Crystal & Space group & Case & observed & Functional & Result \\
\hline
hexagonal MoPI & P6̄m2 & under 4 GPa pressure & - & rev-vdW-DF2 & lattice constant a 3.330 Å; lattice constant c 12.17 Å; density 7.213 g/cm³; mean distance to the nearest neighbour 2.604 Å; shortest distance from I to its first shell of neighbours 2.778 Å; longest distance from I to its first shell of neighbours 2.778 Å \\
hexagonal MgCdV₃O₈ & P6₃mc & - & - & PBE+U & lattice constant a 6.021 Å; lattice constant c 9.791 Å \\
monoclinic Ga₇AlAs₈ & Cm & - & - & GGA-PBE & lattice constant a 14.12 Å; lattice constant b 8.151 Å; lattice constant c 7.058 Å; density 4.833 g/cm³; mean distance to the nearest neighbour 2.493 Å; β of the conventional cell 109.5 ° \\
orthorhombic TaWN₂ & Pmm2 & Pmm2-type order, 50% pairs of dissimilar atoms & - & GGA-PBEsol & lattice constant a 2.860 Å; lattice constant b 2.889 Å; lattice constant c 15.00 Å; density 15.79 g/cm³; mean distance to the nearest neighbour 2.194 Å \\
orthorhombic Ca₄ZrCr₃O₁₂ & Cmmm & - & - & PBE+U & lattice constant a 7.753 Å; lattice constant b 15.43 Å; lattice constant c 3.996 Å \\
Ga3PO7 & R3m & - & a = 7.897, c = 6.757 Å (single crystal, 293 K, single-crystal X-ray diffraction), density = 4.843 g/cm³ (trigonal, calculated from X-ray cell) & GGA-PBEsol & lattice constant a 7.917 Å; lattice constant c 6.758 Å; density 4.782 g/cm³; mean distance to the nearest neighbour 1.718 Å \\
rhombohedral InGaN₂ & R3m & +1.5% (0001) biaxial strain & - & GGA-PBEsol & lattice constant a 3.401 Å; lattice constant c 16.41 Å; density 6.442 g/cm³; mean distance to the nearest neighbour 2.003 Å; shortest distance from N to its first shell of neighbours 1.923 Å; longest distance from N to its first shell of neighbours 2.171 Å \\
tetragonal SnSiC₂ & P4̄m2 & - & - & GGA-PBEsol & lattice constant a 3.304 Å; lattice constant c 4.719 Å; density 5.505 g/cm³; mean distance to the nearest neighbour 1.982 Å; shortest distance from Si to its first shell of neighbours 1.928 Å; longest distance from Si to its first shell of neighbours 1.928 Å \\
tetragonal La₄Ni₃O₁₀ & - & under uniaxial strain of +1.5% in the [001] direction & unstrained La4Ni3O10 (Fmmm): density = 7.16 g/cm³ (powder, 298 K, from literature cell parameters, X-ray density); unstrained La4Ni3O10 (I4/mmm): a = 3.843, c = 27.942 Å (single crystal, 301.15 K, single-crystal X-ray diffraction) & GGA-PBEsol & lattice constant a 3.782 Å; lattice constant c 27.85 Å; density 7.435 g/cm³; mean distance to the nearest neighbour 2.072 Å; shortest distance from O to its first shell of neighbours 1.891 Å; longest distance from O to its first shell of neighbours 2.125 Å \\
hexagonal TaWSe₄ & P6̄m2 & under uniaxial strain of -0.75% in the [112̄0] direction & unstrained W0.50Ta0.50Se2 (alloy, CdCl2 type, R-3m): density = 8.999 g/cm³ (powder, X-ray density) & PBE+D3(BJ) & lattice constant a 3.359 Å; lattice constant c 12.55 Å; density 9.259 g/cm³; mean distance to the nearest neighbour 2.560 Å; shortest distance from Ta to its first shell of neighbours 2.577 Å; longest distance from Ta to its first shell of neighbours 2.583 Å \\
orthorhombic CsHgSbSe₃ & Cmc2₁ & +2% (100) biaxial strain & - & DFT-LDA & lattice constant a 4.172 Å; lattice constant b 15.55 Å; lattice constant c 11.33 Å; density 6.259 g/cm³; mean distance to the nearest neighbour 2.778 Å; shortest distance from Cs to its first shell of neighbours 3.557 Å \\
orthorhombic Fe₃CoPdNi₇ & Pmm2 & +0.75% (001) biaxial strain & - & GGA-PBEsol & lattice constant a 3.553 Å; lattice constant b 3.594 Å; lattice constant c 10.40 Å; density 9.302 g/cm³; mean distance to the nearest neighbour 2.458 Å; shortest distance from Fe to its first shell of neighbours 2.429 Å \\